First-principles data

At the r2SCAN+rVV10 level, trigonal ordered WSe1.25Te0.75 [P3m1] (+3% strain along [1-100], no Poisson relaxation) shows an average nearest-neighbor distance ⟨d_NN⟩ of 2.602 Å, a minimum first-shell distance around W of 2.545 Å and a longest W bond length in the first coordination shell of 2.726 Å.
At the DFT-PBEsol level, monoclinic PdTeSe4 [P2/m] shows a cell volume per atom of 22 Å3/atom.
According to PET-OMat-S (machine-learned potential), cubic Ba2P [Fm-3m] has a bulk modulus K of 28 GPa.
At the DFT-PBEsol level, monoclinic GaAl3PSb3 [Pm] shows a ΔH_f of -0.2 eV/atom.
According to RS-DDH+SOC, orthorhombic Cs2PdTe2 [Immm] has a calculated electronic band gap of 1.4 eV.
According to M08-SO, trigonal ordered In0.5Al0.5P [P3m1] (-0.75% uniaxial deformation along [0001]) has a calculated electronic band gap of 4.0 eV. Experiment gives In0.5Al0.5P (alloy, F-43m) a smallest direct gap of 2.69 eV (film, 5 K).
At the DFT-PBEsol level, monoclinic MgZn5S2Se4 [Cm] (-1% uniaxial deformation along [001]) shows a lowest optical phonon frequency at Γ (imaginary shown as negative) of 47.24 1/cm, a mean high-frequency relative permittivity of 6.429 and a long-wavelength refractive index n_∞ averaged over polarisation directions of 2.535.
At the PET-MAD-S 1.6 (machine-learned potential) level, rhombohedral V4W [R-3m] (remark: without LO-TO splitting) shows a highest-frequency Γ mode without LO–TO splitting of 248 1/cm.
At the DFT-PBEsol level, In4Bi3P [P-43m] shows a cell volume per atom of 34 Å3/atom.
According to DFT-r2SCAN, monoclinic Al2B2AsP3 [Pm] has a directional harmonic mean hole mass ⟨1/m_h*⟩⁻¹ of 0.417 m_e, a max. Γ phonon freq. (computed cell) of 691.2 1/cm and an excess enthalpy over a mechanical mixture of Pmn21 AlBP2 and Pmn21 AlBAs2 of -16.09 meV/atom.
At the BLYP level, monoclinic TiTaCu2 [P2/m] shows a cell volume per atom of 16 Å3/atom.
According to DFT-PBEsol, tetragonal BaCaF2Br2 [P4mm] (remark: doubtful: two programs disagree under PBEsol) has a mean κ_lat (T = 300 K) of 1.031 W/m·K, a phonon thermal conductivity κ_ph in the plane normal to c at room temperature of 1.244 W/m·K, a κ_L,c(300 K) of 0.605 W/m·K and a directionally averaged lattice thermal conductivity at room temperature without isotope scattering of 1.032 W/m·K.
At the RS-DDH+SOC level, monoclinic YLuCu2Te4 [P2/m] shows a calculated electronic band gap of 0.5 eV.
According to r2SCAN+D3(BJ), tetragonal RuWO4 [I41md] (remark: doubtful: the cell and its end members may not have kept one structure) has an excess enthalpy over a mechanical mixture of P42/mnm RuO2 and P42/mnm WO2 of -173.0 meV/atom.
At the DFT-HSE06 level, monoclinic Co2NiSi3P6 [C2] (-1.2% isotropic strain within the (010) plane) shows an elastic strain energy of 2.347 meV/atom and a ⟨σ_∥⟩ (tension positive) of -1.867 GPa.
At the DFT-HSE06 level, orthorhombic KNa2AuS2 [Pnnm] shows a calculated electronic band gap of 3.2 eV.